C2HfN6Nb7 (Pmm2), -1.2% biaxial strain in the (100) plane by r2SCAN => average DOS within approximately ±0.4 eV of the Fermi level 0.403 states/eV per atom, E_strain 7.793 meV/atom, mean in-plane stress σ_∥ (positive = tensile) -9.443 GPa
Al3In2P5 (Imm2), +1% biaxial strain in the (100) plane by PBEsol => first-shell P bond distance (max.) 2.557 Å, lattice strain perpendicular to the (100) planes -0.654 %
AlNbO6Pb2 (Amm2) by PBE (remark: doubtful) => electron effective mass 0.84 m0
ZrTiO4 (zirconium titanate) (Pmmm), -1% uniaxial strain along [001] by rigid-ion Morse (force field) => volume per atom 11.7 Å³ per atom
La2Pd3Pt3 (P-4m2) by PBEsol => ΔE_f -0.74 eV per atom
MnNbO6Y (P312) by PBE+U => net spin moment 0.33 μB per atom
MoWFe2Ga4Ge4 (I-42m) by r2SCAN (remark: doubtful: it includes the strain energy of another functional's geometry) => ΔE_f 0.05 eV per atom
alpha-tin(II) pyrophosphate, -1.5% biaxial strain in the (001) plane by HSE06@PBE => computed band gap E_g 4.13 eV
HfO6Sr2Ti (Amm2), started as Amm2 by r2SCAN => ΔE_f -3.52 eV per atom
Heusler ZrCo2Sn (Fm-3m) by r2SCAN => C12 114.8 GPa, C44 101.3 GPa, largest atomic spin magnetic moment 1.242 μB, polycrystalline Poisson's ratio ν (Hill average) 0.271, polycrystalline P-wave velocity 5.596 km s⁻¹, polycrystalline transverse sound velocity 3.137 km s⁻¹
GaInS2 (R3m) by PBE+D3(BJ) (remark: doubtful) => ⟨ε_∞⟩ 6.996, mean long-wavelength refractive index 2.645
Ba4O15PbZr5 (P4/mmm) by MACE-MPA-0 (machine-learned potential) => bulk modulus 152 GPa
NaCrSe2 (R-3m), +1.5% uniaxial strain along [1-100] by MACE-MPA-0 (machine-learned potential) => volume per atom 21.4 Å³ per atom [expt.: unstrained NaCrSe2 (R-3m): volume = 20.34 Å³/atom (4 K, diffraction)]
IrPd (R-3m), +2.4% biaxial strain in the (0001) plane by PBE (remark: doubtful: the average over energy may be far from the value at the Fermi level itself, and can even change the other way) => average DOS within approximately ±0.2 eV of the Fermi level 1.257 states/eV per atom
Ag5CuSn2 (Pm), +2% biaxial strain in the (001) plane by PET-OMat-S (machine-learned potential) => E_strain 1.953 meV/atom, mean in-plane stress σ_∥ (positive = tensile) 0.997 GPa
F14GeSiTl6 (Cmmm), at 4.5 GPa by PBE => computed direct band gap 3.433 eV